Compound; Symmetry; Case; Functional; Result; experiment
Al₃PAs₂; I4̄m2; -0.8% isotropic strain within the (110) plane; PBEsol; "frequency of the lowest Γ-point optical mode (negative values denote imaginary frequencies) 86.99 cm-1; isotropic average of the lattice thermal conductivity tensor at room temperature 42.73 W/(m·K); lattice thermal conductivity perpendicular to the c axis at room temperature 47.16 W/(m·K); average lattice thermal conductivity of the isotopically pure crystal at room temperature 42.73 W/(m·K)"; -
K₂BaMgP₂; P4̄m2; -; PET-MAD-S 1.6 (machine-learned potential); frequency of the lowest Γ-point optical mode (negative values denote imaginary frequencies) -65.65 cm-1; -
ScNiF₆; R3̄; under 3 GPa; r²SCAN; frequency of the lowest Γ-point optical mode (negative values denote imaginary frequencies) 149.8 cm-1; -
K₃Ta₂AsO₉; P3̄m1; -; MACE-MPA-0 (machine-learned potential); frequency of the lowest Γ-point optical mode (negative values denote imaginary frequencies) 140.8 cm-1; -
yttrium orthovanadate (YVO₄); P4/nbm; -; PBEsol; "frequency of the lowest Γ-point optical mode (negative values denote imaginary frequencies) 131.9 cm-1; isotropic average of the lattice thermal conductivity tensor at room temperature 4.914 W/(m·K); lattice thermal conductivity perpendicular to the c axis at room temperature 4.843 W/(m·K); c-axis lattice thermal conductivity at room temperature 5.057 W/(m·K); average lattice thermal conductivity of the isotopically pure crystal at room temperature 4.917 W/(m·K)"; YVO4 (I41/amd): thermal conductivity = 9.5 W/(m K) (single crystal, along c, undoped, approximate literature average), thermal conductivity = 8.9 W/(m K) (in the basal plane, 295 K, quasi-one-dimensional flash method)
NbNi₂Al; P6₃/mmc; -; SevenNet-0 (machine-learned potential); frequency of the lowest Γ-point optical mode (negative values denote imaginary frequencies) 71.19 cm-1; -
Ca₄Pt₂FeNiN₂; I4/mmm; -0.8% isotropic strain within the (001) plane; MACE-MPA-0 (machine-learned potential); frequency of the lowest Γ-point optical mode (negative values denote imaginary frequencies) 39.12 cm-1; -
CaNiC2; Amm2; -; LDA; frequency of the lowest Γ-point optical mode (negative values denote imaginary frequencies) 220.5 cm-1; -